Q: What does r2SCAN meta-GGA give for the (110) surface of Mg5Rh4Pd (space group P4/mmm) (4.4 Å film)?
A: The γ_surf is 1.59 J/m2.

Task: estimate the optB88-vdW result for Cu2CoSiO5 (space group C2/m).
Answer: electronic DOS in a window of about ±0.4 eV centered on the Fermi energy 0.588 states/eV per atom, degree of spin polarisation around E_F -35.22 % and largest atomic spin magnetic moment 2.555 μ_B

Task: estimate the vdW-DF-C09 result for the intermetallic BaGaAl (11-20) surface (space group P-6m2) (4.4 Å film).
Answer: ionization potential (IP) 2.43 eV

Task: estimate the GGA-PBEsol result for a neutral Ir-on-Al antisite in Fe2Ir4GaAl (space group P4/mmm) (32-atom cell).
Answer: electronic DOS in a window of about ±0.4 eV centered on the Fermi energy 0.696 states/eV per atom, degree of spin polarisation around E_F -40.77 %, total spin moment per cell 33.55 μ_B and largest atomic spin magnetic moment 3.174 μ_B

Task: estimate the r2SCAN meta-GGA result for CaTiF6 (space group Fm-3m).
Answer: volume 17.6 Å³/atom
Measurements on CaTiF6 (R-3m) find a volume of 16.99 Å³/atom (diffraction).

Q: What does r2SCAN meta-GGA give for neutral V_Zn (site 1 of 3) in intermetallic LaZn4 (space group Cmcm) (30-atom cell, Zn-rich)?
A: The energy of formation is 1.38 eV.

Task: estimate the PBEsol+SOC result for neutral V_Al (site 3 of 4) in indium gallium aluminum nitride InGa2Al4N7 (space group R3m) (42-atom cell) (remark: doubtful: the moment doesn't fit the electron count, so bands are partly filled on this k-mesh).
Answer: total spin moment per cell 2.75 μ_B, largest atomic spin magnetic moment 0.434 μ_B and maximum absolute site-resolved orbital moment m_orb 0.001 μ_B

Q: What does GGA-PBEsol give for the scandium indium gallium nitride Sc4InGa2N7 (space group I4mm)?
A: The formation enthalpy is -1.18 eV atom⁻¹.